Calculated properties

Ga3N2P [P31m, trigonal] by HSE06 -> computed smallest direct gap 1.161 eV
BaH2TeO2F4(100) surface [Pmn21, orthorhombic], film thickness 12.3 Å by HSE06 -> computed smallest direct gap 6.411 eV [experiment: bulk BaH2TeO2F4 (Pmn21): optical gap = 5.9 eV]
SiN2 [Pa-3], (001) surface, 6.7 Å film by PBEsol -> computed smallest direct gap 3.162 eV
Mg3Bi2, (0001) film, about 14 Å thick by HSE06 -> computed smallest direct gap 0.771 eV
Pt3Rb2S4(110) surface [Fmmm, orthorhombic], film thickness 5.5 Å by HSE06 -> computed smallest direct gap 1.102 eV
CsRbAuP [Ama2] by LDA -> computed smallest direct gap 0.892 eV
Ga3Al2P4Sb [Imm2], (010) surface, 7.9 Å film by PBEsol -> computed smallest direct gap 0.792 eV
KNaGe2As2 [P3m1], (11-20) surface, 7.6 Å film by HSE03 -> computed smallest direct gap 1.062 eV
Ge2Si10H3, nanosheet by r2SCAN -> computed smallest direct gap 1.469 eV
Th2N2S [P-3m1], (11-20) surface, 4.0 Å film by HSE06 -> computed smallest direct gap 2.395 eV
NiSrTeO6(11-20) surface [P312, trigonal], film thickness 10.0 Å by HSE06 (remark: doubtful: the cells may be in different spin or electronic states, so their differences needn't come from the stated change) -> computed smallest direct gap 2.071 eV
AlBN2(11-20) surface [R3m, rhombohedral], film thickness 8.5 Å by PBEsol -> computed smallest direct gap 2.568 eV
NbPo2H [R3m, rhombohedral], nanosheet, 1-layer by HSE06+D3 -> computed smallest direct gap 2.101 eV
Ga2RaBr6 [R3, rhombohedral], nanosheet, 2L by r²SCAN+D3(BJ)+SOC -> computed smallest direct gap 3.764 eV
CdPb2Se3 [P-3m1, trigonal] by PBEsol -> computed smallest direct gap 0.407 eV
BeH2(110) surface [I-42d, tetragonal], film thickness 5.6 Å by HSE06 -> computed smallest direct gap 5.719 eV
NiSiSe(010) surface [Pca21, orthorhombic], film thickness 11.4 Å by GW (G0W0@r²SCAN) -> computed smallest direct gap 1.007 eV
CsHSe [P21/m, monoclinic] by HSE06 -> computed smallest direct gap 3.670 eV, hole mass (harmonic mean over directions) 1.046 m_e
Ag2TlAsS4 [I222], (100) surface, 10.0 Å film by HSE06 -> computed smallest direct gap 2.467 eV
Cd5Se4Te [I-4], (100) surface, 19.5 Å film by HSE03 -> computed smallest direct gap 1.264 eV [experiment: CdSe0.8Te0.2 (alloy, P63mc): band gap = 1.56 eV (film, optical absorption)]
Pb3O4(100) surface [Pbam, orthorhombic], film thickness 6.8 Å by HISS -> computed smallest direct gap 3.429 eV
SnAgYTe3 [P21/m, monoclinic] by HISS+SOC -> computed smallest direct gap 1.612 eV
SnPbS2(010) surface [C2/m, monoclinic], film thickness 6.2 Å by r2SCAN -> computed smallest direct gap 0.732 eV
Cs2HOCl, (010) slab, ca. 9 Å thick, in the ordered crystal's own setting, outermost Cs sites occupied by K by PBEsol -> computed smallest direct gap 3.364 eV
ZnYAsO(11-20) surface [R-3m, rhombohedral], film thickness 7.8 Å by LDA -> computed smallest direct gap 1.258 eV [experiment: bulk ZnYAsO (P4/nmm): band gap = 1.9 eV (optical)]
InAl3As4 [P3m1], (11-20) surface, 6.1 Å film by HSE06 -> computed smallest direct gap 1.692 eV
La2OSe2 [Cmc21, orthorhombic] by LDA -> computed smallest direct gap 2.015 eV
GaAl4N5 [I-4] by PBEsol+D3(BJ) -> computed smallest direct gap 3.617 eV
LiO [P-6m2], (11-20) surface, 7.8 Å film by PBEsol -> computed smallest direct gap 1.967 eV [experiment: bulk LiO (P63/mmc): optical gap = 3.0 eV (powder, 295 K, UV/Vis diffuse reflectance)]
SrHOI [Pnma, orthorhombic] by HSE06 -> computed smallest direct gap 4.799 eV
ZrSnO4 [I-4m2], (100) surface, 4.0 Å film by r2SCAN -> computed smallest direct gap 3.588 eV
PtHf3Se8 [C2/m, monoclinic] by HISS -> computed smallest direct gap 1.414 eV, hole mass (harmonic mean over directions) 0.328 m_e